Simulation summary

trigonal TiSnS2Te2 (space group P3m1), P_S defect (next to 3 Sn), 1 in 8; PBE+D3(BJ); substitution energy: 1.03 eV
rock-salt GaN (space group Fm-3m), (001) surface, 12.8 Å film; r2SCAN+D3(BJ); ionisation energy: 4.91 eV [experiment: GaN (P63mc): ionisation energy 7.5 eV (p-type; sum of electron affinity and band gap)]
Al2SeS, Bi substituting for S in a sheet, 1 in 8; HSE06@PBE (remark: doubtful); ionisation energy: 5.82 eV
orthorhombic Ca3CdN2I2 (space group Cmm2); GGA-PBEsol; electron band mass: 0.41 m₀
WMoSi4 (space group Cmmm), (010) surface, 3.9 Å film; GGA-PBEsol; surface energy γ: 2.63 J m⁻²
rhombohedral InGaO3 (space group R3c), neutral Vac_Ga defect, 40-atom cell; r²SCAN; average nearest-neighbor outward relaxation at the defect site: 0.196 Å; largest atomic shift in the host crystal: 0.300 Å
MnPtSe3S, ultrathin sheet; GGA-PBE (remark: doubtful); electron affinity: 5.22 eV
BaCaBi2S4F2, ultrathin sheet; PET-OMat-S+D3(BJ) (machine-learned potential) (remark: doubtful: the cell and its end members may not have kept one structure); alloy formation energy referenced to the corresponding CaBiS2F and BaBiS2F sheets: 13.91 meV per atom
hexagonal Fe3Sn (space group P6_3/mmc); GGA-PBEsol; mean atomic volume: 13.2 A^3/atom [experiment: volume 13.98 Å³/atom (diffraction)]
(010)-oriented monoclinic ordered Zr0.5Ti0.5O2 surface (space group P2_1/m), 5.8 Å film; GGA-PBEsol; surface energy γ: 0.40 J m⁻²
rhombohedral NaLiNb2O6 (space group R3), neutral Na_Li defect, 40-atom cell; PBE0@PBE; calculated max. energy gap near EF: 5.744 eV; calculated HOMO-LUMO gap: 5.744 eV
cubic strontium titanium trioxide, neutral Vac_Sr defect, 35-atom cell; r²SCAN; average nearest-neighbor outward relaxation at the defect site: 0.076 Å; largest atomic shift in the host crystal: 0.089 Å
MnP-type palladium monosilicide, Ag_Pd defect, 1 in 16; GGA-PBEsol; unit-cell parameter a: 5.592 Å; lattice parameter b: 3.424 Å; c-axis length: 6.121 Å; mean dopant-site bond length (CN = 10): 2.695 Å; ΔV/V (per-atom volumes): 0.776 %
monoclinic ordered Ge0.5Si2.5N4 (space group Pm), neutral Vac_Si defect (site 4 of 5), 28-atom cell, from the pure elements; GGA-PBEsol (remark: doubtful); ΔEf: 11.66 eV
(001)-oriented high-temperature barium metagermanate surface, 19.3 Å film; LAK (remark: doubtful: it includes the strain energy of another functional's geometry); surface energy γ: 0.47 J m⁻²
tetragonal IrPdGe (space group P4/nmm), neutral Pd_Ir defect, 24-atom cell, from the pure elements; GGA-PBE; ΔEf: -0.81 eV
orthorhombic Ba2Cl3F (space group Pmc2_1); RPBE+D3 (remark: doubtful: it includes the strain energy of another functional's geometry); mixing energy relative to BaF2 and BaCl2 in the Pnma structure: 11.17 meV per atom
CoNiAl2 (space group P21), (001) surface, 13.7 Å film; GGA-PBEsol; WF: 4.53 eV
tetragonal WSi2 (space group I4/mmm); MACE-MPA-0 (machine-learned potential); mean atomic volume: 13.5 A^3/atom [experiment: volume 13.48 Å³/atom (diffraction)]
trigonal KPtS6I (space group P312); RPBE; mean atomic volume: 30.4 A^3/atom
(11-20)-oriented trigonal VSiC2 surface (space group P3m1), 7.8 Å film; DFT-LDA (remark: doubtful: it includes the strain energy of another functional's geometry); surface energy γ: 2.62 J m⁻²
orthorhombic YScAl2N4 (space group Cmmm); GGA-PBEsol (remark: doubtful); mean high-frequency relative permittivity: 10.06; isotropically averaged refractive index n(λ → ∞): 3.171
Ti2AlC MAX phase (space group P63/mmc), neutral C vacancy, 32-atom cell, from the pure elements; AM05 (remark: doubtful: it includes the strain energy of another functional's geometry); ΔEf: 3.05 eV
monoclinic TiSiC2 (space group Cm), N_C defect (site 3 of 10), 1 in 20; r2SCAN+D3(BJ) (remark: doubtful); net μ_spin per cell: 0.439 Bohr magnetons; largest single-site spin moment (m_max): 0.069 Bohr magnetons
orthorhombic Cs4HFI2 (space group Cmmm); PET-MAD-S 1.6+D3(BJ) (machine-learned potential); mean atomic volume: 40.6 A^3/atom
orthorhombic SiO2 (silicon(IV) oxide) (space group C222_1), (110) surface plane, 4.3 Å film; HSEsol; calculated Eg: 7.45 eV [experiment: bulk SiO2 (phase not stated): band gap 9.0 eV (300 K)]
triclinic ordered InP0.75As0.25 (space group P1), Pb_In defect (site 1 of 4), 1 in 16; r2SCAN+rVV10 (remark: doubtful: it includes the strain energy of another functional's geometry); substitution energy: 1.57 eV
(11-20)-oriented rhombohedral TiTaC2 surface (space group R-3m), 6.2 Å film; PET-OMAD-S (machine-learned potential); surface energy γ: 3.84 J m⁻²
Li3AsO4 (space group Pmn21), Cl substituting for O (site 3 of 3), 1 in 16; r2SCAN+rVV10; substitution energy: 3.49 eV
Fe4Pt4NiPd3 (space group P1); GGA-PBEsol (remark: doubtful: it includes the strain energy of another functional's geometry); enthalpy of formation: -0.09 eV per atom
Ga5P4As (space group Cm), neutral P vacancy (site 4 of 4), 30-atom cell, from the pure elements; GGA-PBEsol; ΔEf: 3.46 eV
alpha-Ga2O3 (space group R-3c), (0001) surface, 6.7 Å film; rVV10 (remark: doubtful: it includes the strain energy of another functional's geometry); surface energy γ: 1.39 J m⁻²